DFT results

CsScS2 in P63/mmc (-4.5% uniaxial strain along [1-100]) was studied in HISS, where its volume per atom equals 25.0 A^3/atom.

Within HISS, TaVNi6 in Cmmm (+2% uniaxial strain along [100]) is found to have a volume per atom of 11.3 A^3/atom.

Within PET-OMAD-S (machine-learned potential), Ga3BN4 in P-43m is found to have a volume per atom of 9.8 A^3/atom.

NbIrCo in P6_3/mmc (P = 12 GPa) was studied in GGA-PBEsol, where its volume per atom equals 13.1 A^3/atom.

Within GGA-PBEsol, ordered Mg0.5Zn0.5O in P4/nmm (P = 8 GPa) is found to have a volume per atom of 9.2 A^3/atom.

TiTa2C3 in C2/m was studied in r2SCAN+SOC, where its volume per atom equals 10.8 A^3/atom.

Ga2IClBr4 in P1 was studied in HSE06+D3(BJ), where its volume per atom equals 27.6 A^3/atom.

ordered K0.5Na0.5TlI2 in P2/m was studied in LDA, where its volume per atom equals 37.7 A^3/atom.

Within CHGNet 0.3.0+D3(BJ) (machine-learned potential), ordered Cd0.5Mg0.5S in Pmn2_1 is found to have a volume per atom of 23.7 A^3/atom.

Ni2Sn in Fd-3m was studied in HSE, where its volume per atom equals 13.7 A^3/atom.

Within GGA-PBEsol, HfGe in Fm-3m is found to have a volume per atom of 19.3 A^3/atom.

Within HSE, Li2HgSnSeTe3 in Cm is found to have a volume per atom of 31.0 A^3/atom.

Within PET-OMat-S (machine-learned potential), CaNi4S4O4 in C2/m (remark: doubtful: it relaxed to a cell whose proportions differ from the given one's by over 8%) is found to have a volume per atom of 14.7 A^3/atom.

Within r²SCAN, chalcopyrite AgInSe2 in I-42d (-3% uniaxial strain along [110]) is found to have a volume per atom of 27.8 A^3/atom. As measured, unstrained AgInSe2 (I-42d) has a volume of 27.27 Å³/atom (diffraction).

Within MS0, CsBrF2 in R-3m is found to have a volume per atom of 24.4 A^3/atom.

Zr4C2SbS in P-6m2 was studied in r²SCAN, where its volume per atom equals 16.8 A^3/atom.

CuAgZnSiSTe3 in P1 (+0.8% biaxial strain in the (001) plane) was studied in MACE-MPA-0 (machine-learned potential), where its volume per atom equals 26.8 A^3/atom.

Within r²SCAN, In3AlNAs3 in Cm is found to have a volume per atom of 23.3 A^3/atom.

Within HSE12s, HfPt5 in Cmmm is found to have a volume per atom of 15.7 A^3/atom.

Within HSE, CsAgHfF6 in P312 is found to have a volume per atom of 22.8 A^3/atom.

Within optPBE-vdW, Rb2ScInBr6 in R-3 is found to have a volume per atom of 37.1 A^3/atom.

HfNi2Si2 in I4/mmm (P = 10 GPa) was studied in r²SCAN, where its volume per atom equals 12.7 A^3/atom.

Within rev-vdW-DF2, Ca3W2N6 in I4/mmm is found to have a volume per atom of 13.5 A^3/atom.

VCrB2 in Amm2 (P = 2.5 GPa) was studied in GAM, where its volume per atom equals 8.2 A^3/atom.